tetragonal PbTiO₃ was studied in PBE, where its V/N equals 14.1 A^3/atom. Experiment gives it a volume of 12.67 Å³/atom (158 K, diffraction).
The (110) face of chalcopyrite ZnSnAs₂ (4.1 Å thick) was studied in PET-OMAD-S+D3(BJ) (machine-learned potential), where its surface formation energy equals 0.79 J/m2.
The (101̄0) face of Hf₂CN [P3̄m1] (5.5 Å thick) was studied in PBEsol, where its surface formation energy equals 2.70 J/m2.
Within PBE, Zr on the Ta site in Li₂TaNbO₆ [R3] (substitution level 1/4) (remark: doubtful) is found to have a net spin magnetization integrated over the cell of 0.999 μ_B and a maximum site-projected spin moment of 0.059 μ_B.
Within vdW-DF-C09, Ta on the Ti site (site 1 of 2) in TiSiC₂ [P3m1] (substitution level 1/8) (remark: doubtful: it includes the strain energy of another functional's geometry) is found to have a substitutional energy of 0.57 eV.
Within PBE+D3(BJ), a 2D sheet of In₂SeS [R3m] (2 layers thick) is found to have a mean nearest-neighbor separation of 2.593 Å, an out-of-plane distance between the outermost atoms of 13.48 Å and an average spacing between neighboring layers of 8.204 Å.
Within SevenNet-0 (machine-learned potential), the (112̄0) face of In₂PSb [R3m] (6.5 Å thick) is found to have a surface formation energy of 0.34 J/m2.
W substituting for Hf (site 3 of 3) in Hf5C2N3 [C2/m] (10% W) was studied in PBEsol, where its a-axis lattice constant equals 10.62 Å, its unit-cell parameter b equals 3.207 Å, its cell parameter along the c axis equals 7.822 Å, its doped-site bond distance d_avg, averaged over the 6 nearest neighbours equals 2.262 Å and its per-atom volume change ΔV/V_0 equals -1.618 %.
Within PET-OMat-S (machine-learned potential), Al on the Ga site in CaF2-type PtGa₂ (substitution level 1/16) is found to have a substitutional energy of -0.51 eV.
Within PBE, Ba on the Sr site in SrCaTi₂O₆ [I4̄2m] (substitution level 1/4) (remark: doubtful) is found to have a substitutional energy of 0.52 eV.
The (110) face of CoSbO₄ [Imma] (4.2 Å thick) was studied in PBEsol, where its calculated E_g^dir equals 0.486 eV.
Within PBE, CdZnO₂ [P3m1] is found to have an a-axis lattice constant of 3.436 Å and a cell parameter along the c axis of 5.695 Å.